First-principles data

formula; symmetry; case; measured; theory; remark; result
1T-TiSe2; P-3m1; -; -; r2SCAN+rVV10; without LO-TO splitting; highest zone-center phonon 304 cm⁻¹
ordered Sn₀.₂₅Si₀.₇₅C; Amm2; -; -; GGA-PBEsol; -; formation energy 0.09 eV per atom
Ti₂SrGeO₆; P4/mmm; -; -; HSE; -; theoretical band gap 3.45 eV
CaCs₂H₂Cl₂; P4/mmm; -; -; PBE+D3(BJ); -; "density 2.946 g/cm³; mean distance to the nearest neighbour 2.751 Å; lattice constant a 4.755 Å; lattice constant c 9.446 Å; mean distance from the Cs site to its 8 nearest neighbours 3.360 Å"
ordered ZnS₀.₇₅Se₀.₂₅; P3m1; -; -; PBE+D3(BJ); -; volume 20.0 Å³ per atom
cubic K₃Sb; -; at 2 GPa; -; GGA-PBE; without LO-TO splitting; highest zone-center phonon 128 cm⁻¹
MgSiO₃; C2/m; +2% biaxial strain in the (001) plane; -; MACE-MPA-0 (machine-learned potential); -; "energy relative to the unstrained cell 4.637 meV/atom; mean in-plane stress, positive in tension 3.495 GPa"
ordered Sc₀.₅In₀.₅ZrN₂; Cmmm; -; -; PET-OMat-S (machine-learned potential); -; "shear modulus (Hill average) 111.1 GPa; Young's modulus (Hill average) 281.7 GPa"
Ga2AlPAs2; I-4m2; +1.5% uniaxial strain along [100]; -; PET-OMAD-S+D3(BJ) (machine-learned potential); -; "energy relative to the unstrained cell 1.557 meV/atom; uniaxial stress, positive in tension 1.549 GPa"
NiIrGeSi; Pm; -; -; PET-OMat-S (machine-learned potential); -; lowest optical phonon at the zone centre (negative if imaginary) 82.10 cm⁻¹
SnC; R3̄m; -; -; LDA; -; volume 16.1 Å³ per atom
TiAsCl; P3m1; +1% biaxial strain in the (0001) plane; -; PBE+D3(BJ); -; theoretical band gap 0.62 eV
Ag2MnV3O8; R3m; -; -; GGA-PBE; not the ground state; largest spin moment on one atom 4.278 μB
C₂SiN₄; Cc; +1.5% shear strain between [010] and [001]; -; HSE06@PBE; doubtful: the k-points may have missed a band edge, or a crossing of bands; theoretical band gap 2.92 eV
Co3NiV8; Pm-3m; -; -; PET-OMat-S (machine-learned potential); -; "elastic constant C11 185.3 GPa; elastic constant C12 142.9 GPa; elastic constant C44 -9.81 GPa"
GeSiO4; C2221; -1% uniaxial strain along [001]; -; HSE06@PBE; -; theoretical band gap 6.31 eV
Cd3Be3SSe5; P3m1; -; -; GGA-PBEsol; -; electron effective mass 0.14 electron masses
NaBaIn2GaP4; P-42m; -3% uniaxial strain along [001]; -; GGA-PBE; -; mean transverse strain 0.964 %
Cu₄Ni; R3̄m; -2.4% uniaxial strain along [0001]; -; GGA-PBEsol; doubtful; mean transverse strain 0.626 %
GeScBiTe₄; I4̄m2; +1% uniaxial strain along [001]; -; PET-MAD-S 1.6 (machine-learned potential); -; "energy relative to the unstrained cell 0.852 meV/atom; uniaxial stress, positive in tension 0.806 GPa"
ordered Ga₀.₇₅Al₀.₂₅N; Pm; -; -; SevenNet-l3i5 (machine-learned potential); -; "shear modulus (Hill average) 98.80 GPa; Young's modulus (Hill average) 249.8 GPa; Poisson's ratio (Hill average) 0.264; Vickers hardness (empirical estimate) 14.92 GPa; longitudinal speed of sound in a polycrystal 7.629 km/s; transverse speed of sound in a polycrystal 4.319 km/s"
cubic perovskite YAlO3; Pm-3m; -; -; PW91; -; electron effective mass 0.46 electron masses
TaRuC2; P4/mmm; -; -; GGA-PBEsol; -; "density of states within about 0.2 eV of the Fermi level 0.747 states/eV per atom; mean Fermi velocity 2.586 10⁵ m/s; spin polarisation near the Fermi level -11.87 %; largest spin moment on one atom 0.306 μB"
SnSiGe2; Pm; -1.5% biaxial strain in the (100) plane; -; GGA-PBE; -; "density of states within about 0.4 eV of the Fermi level 0.074 states/eV per atom; energy relative to the unstrained cell 4.576 meV/atom; mean in-plane stress, positive in tension -1.878 GPa"
Ga₅AlP₆; Cm; +1% biaxial strain in the (100) plane; -; GFN1-xTB (tight binding); -; "energy relative to the unstrained cell 2.048 meV/atom; mean in-plane stress, positive in tension 1.452 GPa"
2H-WSe₂; P6₃/mmc; +3% uniaxial strain along [11-20]; unstrained WSe2 (P63/mmc): highest zone-centre phonon = 310 cm⁻¹ (resonant Raman scattering); GFN1-xTB (tight binding); without LO-TO splitting; highest zone-center phonon 306 cm⁻¹
Ti₄O₅; I4/m; at 12 GPa; -; GFN1-xTB (tight binding); -; theoretical band gap 0.00 eV
Rb2MnF6; Fm-3m; +0.8% biaxial strain in the (111) plane; -; GGA-PBEsol; -; magnetic moment 0.33 μB per atom
CoCO₃; R3̄c; -; -; HSEsol; -; magnetic moment 0.00 μB per atom
ordered SnGe₀.₅Si₁.₅As₄; Pm; -; -; GGA-PBE; -; density of states within about 0.4 eV of the Fermi level 0.271 states/eV per atom
delafossite InCuO₂; -; -; volume = 13.60 Å³/atom (diffraction); PET-OMat-S (machine-learned potential); -; volume 14.2 Å³ per atom
TiSiC₂; P6₃mc; +3% biaxial strain in the (0001) plane; -; LDA; -; hole mass (harmonic mean over directions) 0.865 m_e